Calculated properties

formula, space group, system, method, remark, result, expt.
Cd₂BeS₂Se, Imm2, -, PET-MAD-S 1.6 (machine-learned potential), -, bulk elastic modulus 65 GPa, -
NaAgIn₂S₄, C2/m, -, PET-MAD-S 1.6+D3(BJ) (machine-learned potential), -, bulk elastic modulus 63 GPa, -
MgZn₂O₃, P3m1, external pressure of 16 GPa, DFT (PBEsol), doubtful, hole eff. mass (directional harmonic avg.) 0.670 m_e, -
CdZnW₂O₈, P2, -, DFT (PBE), -, theoretical smallest valence-to-conduction band gap at the same k-point 3.037 eV, -
In2GaAlN4, Pm, -1% uniaxial strain along [010], PET-OMat-S (machine-learned potential), -, volume 13.5 A^3/atom, -
MgMnCo₂Ag₂, P2₁/m, -1.5% strain applied along the [001] axis, SevenNet-l3i5 (machine-learned potential), -, E_strain 1.218 meV atom⁻¹; uniaxial stress (tension positive) -1.752 GPa, -
Na₄Cr₄PAs₃, Pmm2, +2.4% strain applied along the [001] axis, DFT (PBEsol), -, electronic density of states near the Fermi level (within about 0.4 eV) 0.562 states/eV per atom; degree of spin polarisation around EF -9.16 %; highest spin moment of any atom 2.030 μB; E_strain 1.868 meV atom⁻¹; uniaxial stress (tension positive) 1.097 GPa, -
8H-zinc sulphide, P6₃mc, -, PBE+D3(BJ), -, theoretical smallest valence-to-conduction band gap at the same k-point 2.008 eV, band gap 3.83 eV (8H)
perovskite KCoF3, Pm-3m, -, DFT (PBEsol), -, E_f -2.12 eV atom⁻¹, -
Co4NiSi10, R-3m, -1.5% biaxial strain in the (10-10) plane, PET-OMat-S (machine-learned potential), -, volume 12.7 A^3/atom, -
NiAs-type manganese selenide, -, -0.5% strain applied along the [1-100] axis, PET-OMat-S (machine-learned potential), -, lowest ω_opt(Γ) (< 0 if imaginary) 127.1 cm⁻¹, -
CrPb2O5, C2/m, -, hybrid DFT (HSE06), -, theoretical smallest valence-to-conduction band gap at the same k-point 3.012 eV, -
Gd₆Hf₃W₄Fe, P6₃/mmc, -, PBE+U, -, E_f 0.28 eV atom⁻¹, -
CdZn₃O₄, P3m1, -, DFT (r2SCAN), -, theoretical bandgap 0.55 eV, "CdZn3O4 (alloy, P63mc): band gap 2.46 eV (film, near-band-edge luminescence)"
BiSbSe4, Cmcm, -, DFT (PBE), -, volume 37.4 A^3/atom, -
Pt₅InP, P4/mmm, (001) in-plane biaxial strain of +0.75%, MACE-MPA-0 (machine-learned potential), -, volume 16.2 A^3/atom, -